## stannite Cu$_2$HgSnS$_4$, under biaxial strain of -1.5% in the (001) plane
r2SCAN+SOC results
theoretical E$_{gap}$: 0.00 eV
measured: unstrained Cu2HgSnS4 (I-42m): band gap 0.83 eV (powder, UV/Vis/NIR diffuse reflectance)

## ordered AgIn$_{0.5}$Ga$_{0.5}$Br$_2$I$_2$ (P1, triclinic)
GW (G0W0 from r2SCAN) results
theoretical E$_{gap}$: 4.15 eV

## Ga$_3$ScO$_6$ (R$\bar{3}$, rhombohedral)
HSE results
theoretical E$_{gap}$: 4.41 eV

## ordered Mg$_{0.5}$Zn$_{0.5}$Te (P$\bar{4}$m2, tetragonal), uniaxial [001] strain of +2.4%
DFT-LDA results
theoretical E$_{gap}$: 1.71 eV

## Au$_5$GeSb (P4/mmm, tetragonal)
vdW-DF2 results
theoretical E$_{gap}$: 0.00 eV

## PbCdBr$_2$I$_2$ (C2/m, monoclinic)
HSE06+D3(BJ) results
theoretical E$_{gap}$: 3.35 eV

## ZnPbSn$_2$P$_3$Sb (P1, triclinic), +1% biaxial strain in (100), no Poisson relaxation
HSE results
theoretical E$_{gap}$: 0.43 eV

## Cs$_2$TeCl$_4$Br$_2$ (I4/mmm, tetragonal)
RS-DDH results
theoretical E$_{gap}$: 3.89 eV